[B3LYP] MgAl2O4 spinel [Fd-3m]: elastic stiffness constant C33 = 279 GPa, elastic stiffness constant C44 = 155 GPa, elastic stiffness constant C66 = 155 GPa [lab value: C44 = 154 GPa (single crystal)]
[r2SCAN] spinel Sn3N4 [Fd-3m]: elastic stiffness constant C33 = 282 GPa, elastic stiffness constant C44 = 141 GPa, elastic stiffness constant C66 = 141 GPa
[PBEsol] A15 Mo3Si [Pm-3n]: elastic stiffness constant C33 = 503 GPa, elastic stiffness constant C44 = 119 GPa, elastic stiffness constant C66 = 119 GPa [lab value: C44 = 130 GPa (single crystal, nanoindentation)]
[revPBE] cubic SrCl2: elastic stiffness constant C33 = 60.8 GPa, elastic stiffness constant C44 = 6.8 GPa, elastic stiffness constant C66 = 6.8 GPa [lab value: C44 = 9.72 GPa (195 K, ultrasonic pulse echo)]
[revTPSS] Si2ON2 [Cmc21]: elastic stiffness constant C33 = 306 GPa, elastic stiffness constant C44 = 134 GPa, elastic stiffness constant C66 = 74.7 GPa
[rVV10] cubic perovskite TlMnCl3 [Pm-3m]: elastic stiffness constant C33 = 66.8 GPa, elastic stiffness constant C44 = 17.1 GPa, elastic stiffness constant C66 = 17.1 GPa
[B3LYP] AgAuTe4 [P2/c]: elastic stiffness constant C33 = 56.4 GPa, elastic stiffness constant C44 = 11.2 GPa, elastic stiffness constant C66 = 13.0 GPa
[HSE06] face-centered cubic Sr: elastic stiffness constant C33 = 14.5 GPa, elastic stiffness constant C44 = 6.9 GPa, elastic stiffness constant C66 = 6.9 GPa [lab value: C44 = 9.9 GPa (from measured phonon spectra)]
[rVV10] sillenite Bi12GeO20: elastic stiffness constant C33 = 120 GPa, elastic stiffness constant C44 = 25.7 GPa, elastic stiffness constant C66 = 25.7 GPa [lab value: C44 = 25.5 GPa (cubic, single crystal)]
[vdW-DF3-opt2] tetragonal CoF2 [P4_2/mnm]: elastic stiffness constant C33 = 198 GPa, elastic stiffness constant C44 = 34.7 GPa, elastic stiffness constant C66 = 83.7 GPa
[r2SCAN] CdSb-type ZnSb: elastic stiffness constant C33 = 100 GPa, elastic stiffness constant C44 = 23.2 GPa, elastic stiffness constant C66 = 37.7 GPa
[AM05] cubic Mg2Pb [Fm-3m]: elastic stiffness constant C33 = 65.2 GPa, elastic stiffness constant C44 = 28.0 GPa, elastic stiffness constant C66 = 28.0 GPa [lab value: C44 = 30.9 GPa]
[r2SCAN+rVV10] cubic NaClO3 [P2_13]: elastic stiffness constant C33 = 66.1 GPa, elastic stiffness constant C44 = 13.4 GPa, elastic stiffness constant C66 = 13.4 GPa [lab value: C44 = 11.6 GPa (cubic, single crystal, 298 K)]
[r2SCAN] orthorhombic NaMnF3 [Pnma]: elastic stiffness constant C33 = 95.8 GPa, elastic stiffness constant C44 = 21.5 GPa, elastic stiffness constant C66 = 27.8 GPa
[LAK] rock-salt EuTe: elastic stiffness constant C33 = 86.8 GPa, elastic stiffness constant C44 = 17.1 GPa, elastic stiffness constant C66 = 17.1 GPa [lab value: C44 = 16.3 GPa (single crystal, 77.6 K, ultrasonic velocities)]
[BLYP] hexagonal Lu [P6_3/mmc]: elastic stiffness constant C33 = 89.2 GPa, elastic stiffness constant C44 = 28.9 GPa, elastic stiffness constant C66 = 29.1 GPa [lab value: C33 = 80.86 GPa (hcp, single crystal, 300 K, adiabatic), C44 = 26.8 GPa (295 K, measured values compiled by Hearmon), C66 = 29.12 GPa (hcp, single crystal, 77.2 K)]